Computed values

Compound	Symmetry	Theory	Volume [Å³ per atom]	measured
TaVO$_5$	#1	PBEsol	12.9	TaVO5 (Pnma): volume 16.19 Å³/atom (diffraction)
BeFeCo$_2$	#225	MACE-MPA-0 (machine-learned potential)	10.4	-
In$_4$Al$_2$P$_3$As$_3$	#8	PET-OMat-S (machine-learned potential)	25.9	-
MgCuSn	F-43m	PBE	20.3	volume 20.09 Å³/atom (diffraction)
Si$_4$SnGe$_3$	#215	PBEsol	22.6	-
Ge$_5$SiC$_2$	#156	PET-OMAD-S (machine-learned potential)	16.5	-
orthorhombic CoTe2	Pnnm	PBE	22.3	volume 21.60 Å³/atom (diffraction)
ZnSiCS	#160	PET-OMat-S (machine-learned potential)	14.2	-
Hg$_3$SnS$_4$	#65	r2SCAN	21.5	-
Pb$_4$Se$_3$S	#221	PET-OMat-S (machine-learned potential)	29.3	-
Zr$_3$SiO$_8$	#10	CHGNet 0.3.0 (machine-learned potential)	11.9	-
AgAl	#166	LDA	15.8	-